With SevenNet-0 (machine-learned potential), we obtain for KLaTi2O6 in Pmm2 a cell volume per atom of 12.4 Å3/atom.
Calculations on BiZrBaNaO$_{6}$ in F-43m, #216 with SevenNet-0 (machine-learned potential) yield a cell volume per atom of 15.1 Å3/atom.
Calculations on Ti$_{3}$TaSi$_{4}$ in Pmmm, #47 (+1.6% biaxial strain parallel to (001)) with DFT-LDA yield a cell volume per atom of 14.4 Å3/atom.
Calculations on Cu$_{3}$SbSe$_{4}$ in R3m, #160 (at a pressure of 1.5 GPa) with DFT (PBE) yield a cell volume per atom of 22.9 Å3/atom. As measured, Cu3SbSe4 (I-42m) at ambient pressure has a volume of 22.59 Å³/atom (diffraction).
Calculations on PbZnTi$_{4}$C$_{2}$ in P-6m2, #187 with PET-OMat-S (machine-learned potential) yield a cell volume per atom of 14.9 Å3/atom.
With SevenNet-l3i5 (machine-learned potential), we obtain for ZnMnO$_{2}$ in P3m1, #156 (-1.5% biaxial strain parallel to (0001)) a cell volume per atom of 13.0 Å3/atom.
Calculations on Pb$_{8}$Se$_{7}$Te in C2/m, #12 (+2% biaxial strain parallel to (100)) with DFT (PBEsol) yield a cell volume per atom of 29.4 Å3/atom.
With PBE+U, we obtain for barium nickel fluoride in Cmc2$_{1}$, #36 a cell volume per atom of 15.1 Å3/atom. Measurements on it find a volume of 14.59 Å³/atom (296 K, diffraction).
With DFT-LDA, we obtain for AuLiS in Fddd, #70 (+2% biaxial strain parallel to (100)) a cell volume per atom of 17.8 Å3/atom. As measured, unstrained AuLiS (Fddd) has a volume of 18.69 Å³/atom (153 K, diffraction).
With DFT-LDA, we obtain for AlGa$_{2}$P$_{3}$ in Imm2, #44 a cell volume per atom of 19.7 Å3/atom.
With PBE+D3(BJ), we obtain for Hf$_{2}$S$_{3}$Se in P3m1, #156 (+1.5% biaxial strain parallel to (0001)) a cell volume per atom of 22.7 Å3/atom.
With LAK, we obtain for PbTiBa$_{2}$O$_{6}$ in Fm-3m, #225 a cell volume per atom of 14.7 Å3/atom.